Calculated properties

Y4SnC2Bi (space group P-6m2), (11-20) surface, 3.6 Å film by HISS (remark: doubtful) => theoretical smallest direct gap 0.677 eV
Mg₃Pb₄Se₇ (space group C2/m, #12), (110) facet, d_slab = 8.0 Å by HSE12 => theoretical smallest direct gap 2.742 eV
MgTi₃O₆ (space group R3̄, #148), (112̄0) facet, d_slab = 10.3 Å by HISS => theoretical smallest direct gap 1.989 eV
LaO₂ (space group Immm, #71), (100) facet, d_slab = 11.1 Å by HSE12+SOC => theoretical smallest direct gap 2.897 eV
K₂CaSn₂S₄ (space group C2/m, #12), (100) facet, d_slab = 6.5 Å by HSE06 hybrid DFT => theoretical smallest direct gap 2.290 eV
ZrSn₄S₂Se₈ (space group Cm, #8), 2D slab, thickness 1 layer by HSE06+D3(BJ) => theoretical smallest direct gap 1.456 eV
SnZnS₂ (space group P6₃mc, #186), 2D slab, thickness 1 layer by HISS => theoretical smallest direct gap 2.176 eV
Cu₂InGaSe₂Te₂ (space group C2, #5), (100) facet, d_slab = 14.7 Å by HISS+SOC => theoretical smallest direct gap 1.880 eV
KAs (space group P212121), (001) surface, 17.3 Å film by WC => theoretical smallest direct gap 0.876 eV
K₂YO₆I (space group Fm3̄m, #225), (110) facet, d_slab = 5.8 Å by HSE06 hybrid DFT => theoretical smallest direct gap 3.758 eV
BaTiO₃ (space group C2/c, #15), (110) facet, d_slab = 15.1 Å by HSE06 hybrid DFT => theoretical smallest direct gap 5.216 eV; vs measured: bulk BaTiO3 (tetragonal, P4mm): smallest direct gap 3.05 eV (single crystal, 298 K, from k^2 extrapolation, optical absorption edge)
TlHfS2F (space group P21/m), (010) surface, 5.5 Å film by HSE06 hybrid DFT => theoretical smallest direct gap 1.982 eV
SrIn₂P₂ (space group R3̄m, #166), (112̄0) facet, d_slab = 4.1 Å by HSEsol => theoretical smallest direct gap 1.652 eV
H₂HgNCl (space group Pmma, #51) by r²SCAN+D4+SOC => theoretical smallest direct gap 3.119 eV
BaTlAs (space group P3m1, #156), (112̄0) facet, d_slab = 6.9 Å by r2SCAN meta-GGA => theoretical smallest direct gap 1.003 eV
CoS₂Cl₂ (space group C2/m, #12) by r2SCAN meta-GGA => theoretical smallest direct gap 0.876 eV
Sr2AuN (space group R-3m), (11-20) surface, 3.8 Å film by rev-vdW-DF2 => theoretical smallest direct gap 0.668 eV
SrTeO₄ (space group Pbcn, #60), (001) facet, d_slab = 7.6 Å by HSE06 hybrid DFT => theoretical smallest direct gap 4.053 eV
Fr₂SnI₄, (100) thin film, approximately 9 Å thick, indexed in the ordered unit cell, with Cl on the outermost I sites by HSE06 hybrid DFT => theoretical smallest direct gap 1.936 eV
RbVCl6 (space group C2/m), (010) surface, 6.9 Å film by r2SCAN meta-GGA => theoretical smallest direct gap 1.155 eV
PtSnMoS6 (space group P312), sheet, 1 layer by r2SCAN meta-GGA => theoretical smallest direct gap 0.552 eV
SrCuSeF (space group P4/nmm, #129) by DFT (PBEsol) => theoretical smallest direct gap 1.283 eV; vs measured: SrCuSeF (P4/nmm): optical gap 2.8 eV (at an unstated temperature, by optical transmission, on a film)
GeP (space group R3̄m, #166) by HSE06+D3(BJ) (remark: doubtful) => theoretical smallest direct gap 1.595 eV; vs measured: GeP (C2/m): band gap 0.9 eV
AlCl₃ (space group R3̄, #148), 2D slab, number of layers: 2 by HLE17 => theoretical smallest direct gap 6.360 eV
KAsF₆ (space group C2/m, #12), (010) facet, d_slab = 3.8 Å by DFT-LDA => theoretical smallest direct gap 5.937 eV
Mg₂ZnN₂ (space group C2/m, #12), (100) facet, d_slab = 9.3 Å by HISS => theoretical smallest direct gap 2.493 eV
PbSbO₂I (space group Cmcm, #63), (100) facet, d_slab = 5.7 Å by HISS => theoretical smallest direct gap 2.699 eV; vs measured: bulk PbSbO2I (alloy, I4/mmm): band gap 2.48 eV (UV/Vis diffuse reflectance)
orthorhombic-I ZrO2 (space group Pbca), (010) surface, 5.0 Å film by HISS => theoretical smallest direct gap 6.018 eV; vs measured: bulk ZrO2 (monoclinic, P21/c): smallest direct gap 5.3 eV (electron energy loss spectroscopy)
BaMgAsF, (100) thin film, ~11 Å thick, indexed on the ordered crystal's axes by DFT (PBEsol) => theoretical smallest direct gap 1.341 eV
AlSiCN (space group P3m1, #156), (112̄0) facet, d_slab = 10.8 Å by HSEsol => theoretical smallest direct gap 3.119 eV
B4 MgS by HSE06 hybrid DFT => theoretical smallest direct gap 4.543 eV
ZrS2I2 (space group C2/m), sheet, 1 layer by HSE06+D3 => theoretical smallest direct gap 2.424 eV